According to DFT-HSE06, O3-sodium cobalt oxide (+2.4% uniaxial strain along [1-100], other dimensions held) has a theoretical band gap of 3.93 eV.
According to DFT-PBE, scheelite hafnium germanate (+2.25% uniaxial strain along [110], other dimensions held) has a theoretical band gap of 3.83 eV.
At the DFT-r2SCAN level, hexagonal Mn2NAs (space group P-6m2, No. 187) shows a theoretical band gap of 0.00 eV.
According to PBE+D3(BJ), cubic La2O3 (space group Ia-3) has a theoretical band gap of 3.59 eV. Experimentally, La2O3 (C-form, Ia-3) has an optical gap of 5.6 eV (film, onset of strong absorption, UV absorption edge).
At the DFT-PBEsol level, Cd3Zn2S3Se2 (space group R3m) (-4.5% uniaxial strain along [1-100]) shows a theoretical band gap of 0.90 eV.
According to DFT-r2SCAN, zinc blende tin carbide (+1.6% uniaxial strain along [110], other dimensions held) has a theoretical band gap of 0.90 eV.
According to r2SCAN+SOC, monoclinic TiTa2Nb2N5 (space group C2/m, No. 12) (+3% biaxial strain in the (010) plane, other dimensions held) has a theoretical band gap of 0.00 eV.
At the HSE06@PBE level, trigonal GaAlN2 (space group P3m1, No. 156) (P3m1 order with 33% unlike pairs) shows a theoretical band gap of 3.85 eV.
At the HSE06@PBE level, GaAl2N3 (space group P3m1) shows a theoretical band gap of 4.13 eV. As measured, GaAl2N3 (alloy, P63mc) has a band gap of 4.87 eV (film, optical transmittance and reflectance).
At the vdW-DF-cx level, orthorhombic VNiCu (space group Imm2, No. 44) (+1.5% uniaxial strain along [001]) shows a theoretical band gap of 0.00 eV.
According to DFT-PBEsol, HfTiSe4 (space group R-3m) has a theoretical band gap of 0.00 eV.
At the HSE06@PBE level, fluorite-type strontium chloride (space group Fm-3m, No. 225) shows a theoretical band gap of 6.68 eV. In the lab, it shows a band gap of 7.5 eV.
At the WC level, orthorhombic CuSeS (space group Pca2_1, No. 29) (+3% biaxial strain in the (001) plane, other dimensions held) shows a theoretical band gap of 0.00 eV. In experiments on unstrained CuSeS (phase not stated), the band gap is 0 eV (a metal, no gap).
According to r2SCAN+D3(BJ), wurtzite CdSe (space group P63mc) has a theoretical band gap of 1.14 eV. In the lab, it shows a band gap of 1.74 eV (hexagonal).
At the DFT-PBE level, GaAlSb2 (space group P3m1) (+0.5% uniaxial strain along [1-100]) shows a theoretical band gap of 0.25 eV.
At the DFT-HSE06 level, orthorhombic HfSnGeSiO8 (space group Pmmm, No. 47) shows a theoretical band gap of 3.18 eV.
According to revPBE, cubic La2ScInO6 (space group Fm-3m, No. 225) has a theoretical band gap of 2.62 eV.
At the DFT-PBEsol level, orthorhombic Sc2InAlN4 (space group Cmmm, No. 65) (+2% uniaxial strain along [100]) shows a theoretical band gap of 0.81 eV.
According to HSE06@PBE, monoclinic magnesium zirconate (space group Cm, No. 8) (-3.6% biaxial strain in the (001) plane) has a theoretical band gap of 4.67 eV.
At the HSE06@PBE level, anatase hafnia (at 9 GPa) shows a theoretical band gap of 6.30 eV. Experiment gives HfO2 (phase not stated) at ambient pressure a band gap of 5.9 eV.
At the DFT-PBE level, cubic GdPtHgMg (space group F-43m, No. 216) (at 3 GPa) shows a theoretical band gap of 0.00 eV.
According to DFT-r2SCAN, tetragonal Ba2SnTiO6 (space group P4/mmm, No. 123) (at 4 GPa) has a theoretical band gap of 2.31 eV.
At the DFT-PBE level, monoclinic Hf3Ti3N4O6 (space group Cm, No. 8) shows a theoretical band gap of 1.92 eV.
According to HSE06@PBE, ilmenite-type ZnSnO3 (space group R-3) has a theoretical band gap of 3.28 eV. In experiments on it, the optical gap is 3.7 eV (at an unstated temperature, by optical absorption).